{"compound": "zinc-blende aluminium arsenide", "method": "DFT-r2SCAN", "Vickers hardness (empirical estimate) [GPa]": 6.834, "longitudinal speed of sound in a polycrystal [km/s]": 6.081, "transverse speed of sound in a polycrystal [km/s]": 3.497, "elastic Debye temperature [K]": 407.4, "observed": "microindentation hardness = 500 kgf/mm², or 4.9 GPa (sphalerite), longitudinal speed of sound = 5.7 km/s (approximate, derived from GaAs/AlAs superlattice line frequencies with elastic model, along growth axis, Raman folded acoustic phonons), Debye temperature = 417 K (cubic, 300 K)"}
{"compound": "zinc-blende gallium(III) antimonide", "method": "DFT (LDA)", "Vickers hardness (empirical estimate) [GPa]": 5.063, "longitudinal speed of sound in a polycrystal [km/s]": 4.205, "transverse speed of sound in a polycrystal [km/s]": 2.415, "elastic Debye temperature [K]": 264.1, "observed": "Knoop hardness = 4.5 GPa, longitudinal speed of sound = 4.26 km/s (298 K), transverse speed of sound = 2.52 km/s, Debye temperature = 270 K (ZnS type)"}
{"compound": "AlSb (aluminium antimonide)", "space_group": "F-43m", "method": "DFT-PBE", "Vickers hardness (empirical estimate) [GPa]": 4.342, "longitudinal speed of sound in a polycrystal [km/s]": 4.638, "transverse speed of sound in a polycrystal [km/s]": 2.654, "elastic Debye temperature [K]": 281.8, "observed": "Knoop hardness = 4 GPa, longitudinal speed of sound = 4.85 km/s (298 K), transverse speed of sound = 2.84 km/s, Debye temperature = 294 K"}